DFT results

## orthorhombic InS (space group No. 58)
DD-r²SCANH with spin-orbit coupling results
calculated band gap: 2.01 eV
lab value: band gap 1.9 eV (orthorhombic)

## Y<sub>2</sub>S<sub>3</sub> (space group No. 166)
r²SCAN+rVV10 results
energy of formation: -2.31 eV/atom
lab value: Y2S3 (P21/m): formation enthalpy -1180 kJ/mol (298 K)

## AlTiN<sub>2</sub>(110) surface (space group No. 123)
DFT-r2SCAN results
work function: 2.43 eV

## Ba<sub>3</sub>HfTa<sub>4</sub>O<sub>15</sub>(100) surface (space group No. 127), against: InP
band alignment (HSE06, as a correction to r²SCAN+rVV10) results
remark: a learned potential puts a cut that couldn't be used 0.41 J/m² lower
barrier for electrons from InP by HSE06 at the most stable face: 1.06 eV
barrier for holes from InP by HSE06 at the most stable face: 1.32 eV
limiting barrier from InP by HSE06: 1.06 eV

## BaRu<sub>4</sub>Sn<sub>6</sub>(114) surface (space group No. 121)
RPBE results
surface energy: 0.96 J/m2

## LuBi<sub>8</sub>In<sub>7</sub>O<sub>24</sub> (space group No. 1)
r²SCANh results
volume: 14.1 Å³/atom

## Sc<sub>2</sub>SbP (space group No. 194)
DFT-r2SCAN results
shear modulus: 51 GPa
Young's modulus: 128 GPa

## LuBi<sub>2</sub>O<sub>4</sub>I(001) surface (space group No. 123)
DFT-r2SCAN results
remark: may be polar
surface energy: 0.81 J/m2

## Bi<sub>6</sub>O<sub>8</sub>S(01-12) surface (space group No. 148)
DFT-r2SCAN results
adsorption energy of whole H2 in r2SCAN: -0.05 eV

## Pd<sub>3</sub>Te<sub>4</sub> (space group No. 12)
DFT-r2SCAN results
shear modulus: 24 GPa
Young's modulus: 66 GPa

## cubic CaMn<sub>7</sub>O<sub>12</sub>, v<sub>O</sub><sup>0</sup>, O-rich limit
DFT-r2SCAN results
defect formation energy: 3.87 eV

## Mn3(BO3)2 (space group Pnnm), ion: Cu, by: interstitial, directions: 1
a search for hops corrected in HSE06 (with a learned potential, which alone relaxed some or all structures) results
migration barrier for interstitial Cu along the easiest path, by HSE06: 0.825 eV

## Nd<sub>4</sub>Cu<sub>2</sub>O<sub>7</sub> (space group No. 12)
DFT-HSE06 results
remark: 4f levels left out
calculated band gap: 3.21 eV

## Hf<sub>36</sub>SnSi<sub>17</sub>C<sub>18</sub> (space group No. 187)
DFT-r2SCAN results
calculated band gap: 0.00 eV

## 1T-HfSe<sub>2</sub> (space group No. 164)
r²SCAN+D4 results
calculated least direct gap: 1.79 eV
lab value: smallest direct gap 2.02 eV (1T, reflectivity)

## LiAlF<sub>4</sub>(100) surface (space group No. 14)
r²SCAN+rVV10 results
semilocal ionisation energy: 7.43 eV
semilocal electron affinity: -1.37 eV

## SrCa(CO<sub>3</sub>)<sub>2</sub> (space group No. 26)
DFT-r2SCAN results
depth of the self-trapped hole's level: 2.29 eV
hole self-trapping energy: 0.973 eV

## La<sub>3</sub>CoZn (space group No. 12)
DFT-r2SCAN results
net moment: 0.00 μB/atom

## α-Sr<sub>3</sub>(PO<sub>4</sub>)<sub>2</sub>
G₀W₀@r²SCAN results
calculated band gap by G0W0: 8.88 eV

## BiMnVO<sub>5</sub>(10-1) surface (space group No. 2)
r²SCAN+U results
surface energy: 0.57 J/m2

## orthorhombic PbO, Na<sub>Pb</sub>
the study of a defect (r²SCAN+rVV10, along one configuration coordinate) results
width of the defect's emission band at half its height, at 300 K: 0.50 eV
defect's Huang-Rhys factor: 16.7

## TeSO<sub>4</sub>(130) surface (space group No. 9)
DFT-r2SCAN results
surface energy: 0.44 J/m2

## Mg<sub>2</sub>In<sub>5</sub>(51-1) surface (space group No. 15)
DFT-r2SCAN results
surface energy: 0.42 J/m2

## YMgNi<sub>4</sub>(211) surface (space group No. 216)
DFT-r2SCAN results
surface energy: 1.89 J/m2